Calculated properties

Formula, Space group, Case, Method, Remark, Result, experimental value
zinc-blende mercury selenide, "F-43m, #216", -1.2% (111) biaxial strain, MACE-MPA-0 (machine-learned potential), -, lowest zone-center optical phonon frequency (negative if imaginary) 106.6 cm-1, -
LuScO2Br2, P4mm, -, PBE+D3(BJ), -, calculated smallest direct gap 3.821 eV, -
aluminum nitride, -, +0.8% (11-20) biaxial strain, PBE+D3, -, strain energy E_s 1.693 meV/atom; average in-plane stress (tensile positive) 3.173 GPa, -
lanthanum iridium germanide (LaIrGe3), "I4mm, #107", under 2 GPa, MACE-MPA-0 (machine-learned potential), -, average volume per atom 20.0 Å³/atom, -
ordered Ga0.75Al0.25Sb, "Amm2, #38", under 1.5 GPa, DFT-PBEsol, -, average volume per atom 28.0 Å³/atom, -
molybdenum ditelluride, -, "two-dimensional (2D) nanosheet, +1.6% in-plane uniaxial strain perpendicular to the shortest lattice vector, other dimensions fixed", DFT-PBEsol, -, "reciprocal of the direction-averaged inverse hole effective mass 0.663 m_e; strain energy E_s 2.355 meV/atom; σ_2D (uniaxial, tensile positive) 1.388 N/m", -
Ni-In compound Ni3In2, "R-3m, #166", -, PET-OMat-S (machine-learned potential), -, elastic constant C44 36.95 GPa, -
ordered Si0.25Ge0.75, "P-4m2, #115", "+3.6% biaxial strain in (001), no Poisson relaxation", hybrid DFT (HSE06), -, calculated VBM–CBM gap 0.50 eV, -
ordered InP0.5As0.5, "P-4m2, #115", +2% (100) biaxial strain, PET-OMat-S (machine-learned potential), -, lowest zone-center optical phonon frequency (negative if imaginary) 60.52 cm-1, -
HfSTe, -, "two-dimensional (2D) nanosheet, ε_biax = +1% in plane", DFT-PBE, -, electron affinity χ 4.60 eV, -
CaMn2SbBi, P3m1, -, RPBE, -, magnetization M 0.00 μB/atom, -
beta-copper(I) chloride, -, -, AM05, -, calculated smallest direct gap 1.095 eV, CuCl (F-43m): band gap = 3.4 eV
ordered Sn0.25Ge0.75O2, "P2, #3", "+2% [001] uniaxial strain, lateral dimensions fixed", DFT (r2SCAN), -, strain energy E_s 4.982 meV/atom; uniaxial stress σ (positive in tension) 8.604 GPa, -
Zr4O7Te, "Pmm2, #25", -, DFT (r2SCAN), doubtful: it includes the strain energy of another functional's geometry, formation energy from the elements -3.25 eV/atom, -
Ca2Sc2CAs2, P-6m2, +1.2% uniaxial strain along [0001], PET-MAD-S 1.6 (machine-learned potential), without LO-TO splitting, top zone-centre optical mode 379 cm-1, -
MgAl2SiO6, "P-3m1, #164", "+3% biaxial strain in (0001), no Poisson relaxation", PBE+D3(BJ), -, calculated VBM–CBM gap 0.68 eV, -
Mg2PbSe2S, "Cmc21, #36", -, optB88-vdW, doubtful: it includes the strain energy of another functional's geometry, formation energy from the elements -1.09 eV/atom, -
monoclinic nickel tungstate, -, "+2.4% [100] uniaxial strain, lateral dimensions fixed", DFT-PBE, -, effective mass of electrons 0.96 m_e, -
yttrium scandium gallium nitride (YScGa4N6), "Cm, #8", -0.8% (100) biaxial strain, DFT (LDA), doubtful, reciprocal of the direction-averaged inverse hole effective mass 2.238 m_e, -
indium gallium aluminum phosphide (In3Ga2AlP6), "P3m1, #156", -, DFT-PBEsol, doubtful, ε_∞ (isotropic average) 10.36; long-wavelength index of refraction (isotropic average) 3.219, -
scandium gallium nitride (Sc5GaN6), "P-3m1, #164", -, DFT (r2SCAN), -, lowest zone-center optical phonon frequency (negative if imaginary) 91.91 cm-1, -
MoSi2-type Au2Al, "I4/mmm, #139", under 16 GPa, DFT-PBEsol, without LO-TO splitting, top zone-centre optical mode 256 cm-1, -
Sc4InN5, Immm, "+1.6% biaxial strain in the (010) plane, other dimensions held", DFT-PBE, -, strain energy E_s 7.502 meV/atom; average in-plane stress (tensile positive) 6.618 GPa, -
barium zirconium titanium oxide (Ba2ZrTiO6), "Fm-3m, #225", -1% uniaxial deformation along [110], DFT (LDA), -, calculated VBM–CBM gap 2.35 eV, "unstrained Ba2ZrTiO6 (alloy, Pm-3m): band gap = 3.3 eV (diffuse reflectance)"